rVV10 predicts that monoclinic C13H10N4S5 (space group C2) has a formation energy from the elements of 0.06 eV per atom.

GGA-PBEsol gives cubic Ag3Co (space group Pm-3m) a formation energy from the elements of 0.39 eV per atom.

GGA-PBEsol predicts that orthorhombic SnAg2Cu3 (space group Amm2) has a formation energy from the elements of 0.04 eV per atom.

DFT-LDA predicts that tetragonal SiTe2 (space group I4/mcm) has a formation energy from the elements of 0.27 eV per atom.

TM predicts that hexagonal SnSe (space group P63/mmc) has a formation energy from the elements of -0.40 eV per atom. When SnSe (Pnma) is measured, the formation enthalpy is -92 kJ/mol (298 K).

HSE predicts that rhombohedral V6C3P (space group R3) (remark: doubtful: it includes the strain energy of another functional's geometry) has a formation energy from the elements of -0.55 eV per atom.

MS-B86bl predicts that orthorhombic GaCuHf (space group Pnma) (remark: doubtful: it includes the strain energy of another functional's geometry) has a formation energy from the elements of -0.45 eV per atom.

r²SCAN+SOC predicts that TiNbRh6Tl4 (space group Cmmm) (remark: doubtful: it includes the strain energy of another functional's geometry) has a formation energy from the elements of -0.21 eV per atom.

GGA-PBEsol gives B2 AlIr a formation energy from the elements of -0.93 eV per atom. In the lab, it shows a formation enthalpy of -185 kJ/mol (give or take 0.018, by direct synthesis calorimetry).

PET-OMat-S (machine-learned potential) gives cubic USb2 (space group Pa-3) a formation energy from the elements of 0.22 eV per atom. In the lab, USb2 (P4/nmm) shows a formation enthalpy of -176 kJ/mol, or -0.608 eV/atom (298 K).

SevenNet-0 (machine-learned potential) predicts that Y2Zr2BiSb (space group Cmmm) has a formation energy from the elements of -0.70 eV per atom.

GGA-PBEsol predicts that Al2Si2O7 (space group P21/c) has a formation energy from the elements of -2.96 eV per atom. As measured, Al2Si2O7 (metakaolinite) has a formation enthalpy of -3341 kJ/mol (298 K).

MACE-MPA-0 (machine-learned potential) predicts that Zn2GeSnAs4 (space group I-42m) has a formation energy from the elements of -0.17 eV per atom.

r²SCAN gives monoclinic CdNi4Ca4 (space group C2/m) a formation energy from the elements of -0.13 eV per atom.

SevenNet-0 (machine-learned potential) gives TaNbS4 (space group P2/m) (remark: doubtful: it includes the strain energy of another functional's geometry) a formation energy from the elements of -1.00 eV per atom.

HSE predicts that CsAgS3 (space group C2/c) has a formation energy from the elements of -0.50 eV per atom.